DFT results

When cubic Al3InP4 (space group P-43m, cubic) (-0.5% (001) biaxial strain) is calculated with PBEsol (remark: without LO-TO splitting), the ω_max(Γ) is 427 cm⁻¹. When monoclinic Au3Ag2Sn (space group C2/m, monoclinic) is calculated with PET-OMat-S (machine-learned potential) (remark: without LO-TO splitting), the ω_max(Γ) is 143 cm⁻¹. We ran PET-OMat-S (machine-learned potential) on MgCdSeTe (space group Pmm2) (remark: without LO-TO splitting) and found that its ω_max(Γ) is 254 cm⁻¹. When orthorhombic In3GaP3Bi (space group Pmm2, orthorhombic) is calculated with PET-MAD-S 1.6 (machine-learned potential) (remark: without LO-TO splitting), the ω_max(Γ) is 329 cm⁻¹. We ran r2SCAN+rVV10 on rhombohedral GeSb2S4 (space group R3m, rhombohedral) (remark: without LO-TO splitting) and found that its ω_max(Γ) is 296 cm⁻¹. When trigonal Lu2ScIn9 (space group P-3m1, trigonal) is calculated with PET-OMAD-S (machine-learned potential) (remark: without LO-TO splitting), the ω_max(Γ) is 169 cm⁻¹. We ran PET-OMat-S (machine-learned potential) on trigonal Pb3SSeTe (space group P3m1, trigonal) (remark: without LO-TO splitting) and found that its ω_max(Γ) is 173 cm⁻¹. When GaAlSb2 (space group R3m) (+2.4% biaxial strain in the (0001) plane, other dimensions held) is calculated with PBEsol (remark: without LO-TO splitting), the ω_max(Γ) is 304 cm⁻¹. When LiLaBr4 (space group R-3m) is calculated with PBE+D3(BJ) (remark: doubtful; without LO-TO splitting), the ω_max(Γ) is 192 cm⁻¹. We ran MACE-MPA-0 (machine-learned potential) on NaCl-type sodium iodide (-1.5% [111] uniaxial strain) (remark: without LO-TO splitting) and found that its ω_max(Γ) is 101 cm⁻¹. In experiments on NaI (Fm-3m), the highest zone-centre phonon is 115 cm⁻¹ (film, far-infrared transmission). We ran PBEsol on WB4 (space group Immm) (on the lattice of CrB4) (remark: without LO-TO splitting) and found that its ω_max(Γ) is 1111 cm⁻¹. We ran PBE on orthorhombic InAlN2 (space group Pmn21, orthorhombic) (at 4.5 GPa) (remark: without LO-TO splitting) and found that its ω_max(Γ) is 732 cm⁻¹. When cubic SnSrTi2O6 (space group Fm-3m, cubic) is calculated with MACE-MPA-0 (machine-learned potential) (remark: without LO-TO splitting), the ω_max(Γ) is 797 cm⁻¹. When 1T-titanium diselenide (at 1.5 GPa) is calculated with optB88-vdW (remark: without LO-TO splitting), the ω_max(Γ) is 289 cm⁻¹. When trigonal Pb3Si2C3 (space group P3m1, trigonal) is calculated with PET-OMat-S (machine-learned potential) (remark: without LO-TO splitting), the ω_max(Γ) is 1086 cm⁻¹. When orthorhombic W2MoSi6 (space group C222, orthorhombic) is calculated with PBE (remark: without LO-TO splitting), the ω_max(Γ) is 412 cm⁻¹. When PNbS4 (space group I-4) (+2% biaxial strain in the (001) plane) is calculated with PBE (remark: without LO-TO splitting), the ω_max(Γ) is 413 cm⁻¹. We ran PBE on hexagonal hafnium nitride (space group P63/mmc, hexagonal) (remark: without LO-TO splitting) and found that its ω_max(Γ) is 631 cm⁻¹. We ran PBEsol on cubic TiW (space group Pm-3m, cubic) (-1% (001) biaxial strain) (remark: without LO-TO splitting) and found that its ω_max(Γ) is 255 cm⁻¹. We ran PBEsol on CsRbMnH6 (space group F-43m) (on the lattice of CsKMnH6) (remark: without LO-TO splitting) and found that its ω_max(Γ) is 1703 cm⁻¹. When a freestanding sheet of cadmium chloride (+3% in-plane uniaxial strain perpendicular to the shortest lattice vector) is calculated with revTPSS (remark: without LO-TO splitting), the ω_max(Γ) is 228 cm⁻¹. We ran RPBE on a sheet of TiS2 (remark: without LO-TO splitting) and found that its ω_max(Γ) is 367 cm⁻¹. When trigonal Zn2SeS (space group P3m1, trigonal) (+1% [11-20] uniaxial strain) is calculated with PBEsol (remark: without LO-TO splitting), the ω_max(Γ) is 329 cm⁻¹. We ran PBEsol on hexagonal-diamond germanium (space group P63/mmc, hexagonal) (+1% [11-20] uniaxial strain) (remark: without LO-TO splitting) and found that its ω_max(Γ) is 287 cm⁻¹. In the lab, unstrained Ge (4-layer polytype, P63/mmc) shows a highest zone-centre phonon of 299 cm⁻¹ (powder, Raman). When cubic K2SbNbO6 (space group Fm-3m, cubic) is calculated with PBE (remark: without LO-TO splitting), the ω_max(Γ) is 794 cm⁻¹. We ran r2SCAN on rhombohedral rubidium hexafluoroarsenate (space group R-3, rhombohedral) (remark: without LO-TO splitting) and found that its ω_max(Γ) is 677 cm⁻¹. We ran PET-OMAD-S (machine-learned potential) on trigonal SnZrGe2 (space group P3m1, trigonal) (remark: without LO-TO splitting) and found that its ω_max(Γ) is 214 cm⁻¹. We ran PBEsol+D3(BJ) on trigonal Mg2ZnO3 (space group P-3m1, trigonal) (-1.5% [0001] uniaxial strain) (remark: without LO-TO splitting) and found that its ω_max(Γ) is 632 cm⁻¹. We ran MACE-MPA-0 (machine-learned potential) on rhombohedral Ru2CoNiSi8 (space group R3m, rhombohedral) (remark: without LO-TO splitting) and found that its ω_max(Γ) is 359 cm⁻¹. We ran PBEsol on YInGa2O6 (space group R3) (remark: without LO-TO splitting) and found that its ω_max(Γ) is 621 cm⁻¹. We ran MACE-MPA-0 (machine-learned potential) on K2NbCl3Br3 (space group R3m) (remark: without LO-TO splitting) and found that its ω_max(Γ) is 284 cm⁻¹. When tetragonal stannous fluoride (space group P41212, tetragonal) is calculated with PET-OMat-S (machine-learned potential) (remark: without LO-TO splitting), the ω_max(Γ) is 406 cm⁻¹.